Calculated properties

PBE gives MoHf2N3 (space group P-3m1) (biaxially strained by +2.4% in the (0001) plane, cell otherwise fixed) a density of states within about 0.2 eV of the Fermi energy of 0.508 states/eV per atom and an avg. in-plane stress (+ = tension) of 12.24 GPa.
AM05 predicts that Mo3TaC4 (space group Pm-3m) (remark: doubtful) has a density of states within about 0.2 eV of the Fermi energy of 0.551 states/eV per atom and a C11 of 754.5 GPa.
PBEsol gives PtFeLaSi2 (space group I-4m2) a density of states within about 0.2 eV of the Fermi energy of 0.567 states/eV per atom.
Experimentally, Co4N (Pm-3m) has an ordered moment of 1.48 μB (film, for Co, 300 K, XMCD). LDA predicts that Co4N (space group P-43m) has a density of states within about 0.2 eV of the Fermi energy of 1.130 states/eV per atom, a DOS spin polarization near EF of -29.31 % and a largest atomic spin magnetic moment of 1.035 μB.